Crystal, Space group, System, experimental value, Theory, Remark, Theoretical minimum vertical band gap [eV]
Na2AgP, Cmcm, -, -, hybrid DFT (HSE06), -, 1.315
C5H12Se4, I-4, -, -, rev-vdW-DF2, -, 3.412
AgC4N3, Ima2, -, -, HSE06+D3(BJ), -, 4.724
Ga4NP2As, Pmm2, -, -, r2SCAN+SOC, -, 0.557
KCuF6, R-3, -, -, B1WC, -, 2.493
MgB2GeO6, R-3, +4.5% shear strain between [1-100] and [0001], -, DFT (PBEsol), -, 4.572
layered perovskite Sr2Nb2O7, Cmc2_1, -3% uniaxial strain along [100], "unstrained Sr2Nb2O7 ((110) layered perovskite, Cmc21): band gap = 4.1 eV", r2SCAN0, -, 5.866
Cd2Zn3S3Se2, R3m, -, -, PBE0, -, 2.972
AlBiSiS, P3m1, -, -, sX-LDA, -, 0.238
ZrSe2, R3m, on the lattice of MoSe2, unstrained ZrSe2 (P-3m1): smallest direct gap = 1.61 eV, GFN1-xTB (tight binding), doubtful: it relaxed to a cell whose proportions differ from the given one's by over 8%, 0.298
BaSrCa2Bi2O, I4mm, -, -, DD-RSH-CAM, -, 1.061
CuAl3P2S2, P-4m2, on the lattice of CuAl3P2Se2, -, ωB97X, -, 7.165